Calculated properties

r2SCAN+U gives Ba2Ti5O9 [#25] a theoretical Eg of 0.17 eV.

r2SCAN predicts that Ni2Pd6Ag [I4/mmm] has a theoretical Eg of 0.00 eV.

HSE06 predicts that MnSiN2 [#122] has a theoretical Eg of 3.44 eV. As measured, MnSiN2 (Pna21) has a band gap of 3.5 eV (powder, diffuse reflectance).

r2SCAN predicts that Sc2IrO5 [#15] (remark: without spin-orbit coupling) has a theoretical Eg of 0.05 eV.

r2SCAN predicts that hexagonal Li3P [#194] has a theoretical Eg of 1.10 eV.

HSE06 predicts that G-type La2Si2O7 has a theoretical Eg of 6.94 eV.

r2SCAN gives Mn2Be [I4/mcm] a theoretical Eg of 0.00 eV.

HSE06 predicts that MnCr2S4 [C2/m] has a theoretical Eg of 1.87 eV.

r2SCAN+rVV10 predicts that VAu5BeSb3 [Pmm2] has a theoretical Eg of 0.00 eV.

HSE06 gives ordered Sn0.25Ge0.75O2 [#71] a theoretical Eg of 3.28 eV.

DD-r2SCANH with spin-orbit coupling gives HP-Bi2O3 [#159] a theoretical Eg of 2.91 eV. When Bi2O3 (α) is measured, the band gap is 2.85 eV (indirect).

r2SCAN+rVV10 predicts that Gd4O5 [#108] has a theoretical Eg of 0.84 eV.

HSE06 predicts that Co2Ge3S8 [#81] has a theoretical Eg of 2.75 eV.

r2SCAN+rVV10 predicts that Cs2ErInBr6 [P21/c] (remark: 4f levels left out) has a theoretical Eg of 3.27 eV.

r2SCAN predicts that Ni2Pd3 [P-3m1] has a theoretical Eg of 0.00 eV.

r2SCAN+rVV10 predicts that AgSc2O2(PO4) [#15] has a theoretical Eg of 2.69 eV.